Simulation summary

crystal, space group, system, method, remark, result, experimental value
C18H10Cl2As2, P21/c, -, DD-r2SCANH, -, calculated lowest direct band-gap energy E_dir 4.517 eV, -
Ag2CdSiSe2Te2, "C2, no. 5", -, DFT-HSE06, -, calculated lowest direct band-gap energy E_dir 1.288 eV, -
Al2TeS4, "C2/m, no. 12", -, HSE06+D3, -, calculated lowest direct band-gap energy E_dir 2.655 eV; hole effective mass (harmonic mean over directions) 0.961 mₑ, -
ordered Mg0.5Cd0.25Zn0.25Te, "Cm, no. 8", uniaxial [001] strain of -0.5%, GW (G₀W₀@PBEsol), -, calculated lowest direct band-gap energy E_dir 2.307 eV, -
NaHg2GaO4, "I-42m, no. 121", -, DFT (LDA), doubtful: the gap is so narrow that the bands may be crossed or inverted, calculated lowest direct band-gap energy E_dir 0.087 eV, -
zinc-blende BeS, -, -, RS-DDH, -, calculated lowest direct band-gap energy E_dir 7.135 eV, -
Rb2O, "Pnma, no. 62", -, DFT-HSE06, -, calculated lowest direct band-gap energy E_dir 3.284 eV, -
SeO2, "P1, no. 1", -, DD-r2SCANH, -, calculated lowest direct band-gap energy E_dir 5.837 eV, -
ZnAl4As4S, "R3m, no. 160", -, vdW-DF, -, calculated lowest direct band-gap energy E_dir 1.661 eV, -
AlSiO3, "P-31m, no. 162", under biaxial strain of +1% in the (0001) plane, r2SCAN0, -, calculated lowest direct band-gap energy E_dir 8.254 eV, -
Sr3In3Ge2NbO14, "P321, no. 150", -, r2SCAN0, -, calculated lowest direct band-gap energy E_dir 5.533 eV, -
SiH4, C2/c, at 6 GPa, HSE06+D3, -, calculated lowest direct band-gap energy E_dir 6.529 eV; median photon energy hν for optical transitions 9.515 eV, -
RbPbRhF6, "F-43m, no. 216", 4 GPa, OFR2, -, calculated lowest direct band-gap energy E_dir 2.134 eV, -
YSbO4, "I41/amd, no. 141", -, DFT-HSE06, -, calculated lowest direct band-gap energy E_dir 4.336 eV; hole effective mass (harmonic mean over directions) 1.732 mₑ, -
AlGaN2, P3m1, +1.2% uniaxial strain along [0001], GW (G₀W₀@PBE), -, calculated lowest direct band-gap energy E_dir 4.177 eV, -
rock-salt ZnS, Fm-3m, -, DFT-HSE06, -, calculated lowest direct band-gap energy E_dir 3.408 eV; modulus of rigidity (Hill average) 52.68 GPa; VRH-averaged elastic modulus E 133.5 GPa; elastic stiffness c11 152.4 GPa; elastic stiffness c12 67.09 GPa; elastic stiffness c44 60.68 GPa, "ZnS (F-43m): shear modulus = 31.5 GPa (295 K, Voigt-Reuss-Hill average of measured elastic constants); ZnS (phase not stated): Young's modulus = 74.5 GPa (CVD); ZnS (zincblende, F-43m): band gap = 3.85 eV (19 K, measured value quoted from literature)"
C4H6N4O3S2, "P-1, no. 2", 1 GPa, rVV10, -, calculated lowest direct band-gap energy E_dir 3.162 eV, -
YLuGe2O7, "C2, no. 5", -, DFT-PBEsol, -, calculated lowest direct band-gap energy E_dir 3.720 eV, -
NaScTe2, "R-3m, no. 166", fixed NaLuTe2 cell, DFT-PBEsol, -, calculated lowest direct band-gap energy E_dir 1.258 eV, -
CuInW2S8, "C2/c, no. 15", -, DFT-PBEsol, -, calculated lowest direct band-gap energy E_dir 0.511 eV, -
ordered Cu2CdSn0.5Si0.5SSe3, "Cm, no. 8", uniaxial [001] strain of +2%, DFT-r2SCAN, -, calculated lowest direct band-gap energy E_dir 0.362 eV, -
MgAgAlSe3, Cm, "-3% uniaxial strain along [010], other dimensions held", MS0, -, calculated lowest direct band-gap energy E_dir 1.549 eV, -
Cd4SSe2Te, P-4m2, -, TASK, -, calculated lowest direct band-gap energy E_dir 1.862 eV, -
C2Cl4N3P, "Cmcm, no. 63", 8 GPa, TASK, -, calculated lowest direct band-gap energy E_dir 4.013 eV, -